HSE03 gives 1T-PdSe2 (P-3m1) a calculated band gap of 0.00 eV. As measured, PdSe2 (layered pentagonal, Pbca) has a band gap of 0.49 eV (300 K, photoconductor spectral response). r2SCAN+D3(BJ) gives AlZn$_{3}$(110) surface (No. 123) (7.8 Å thick) a WF of 4.52 eV.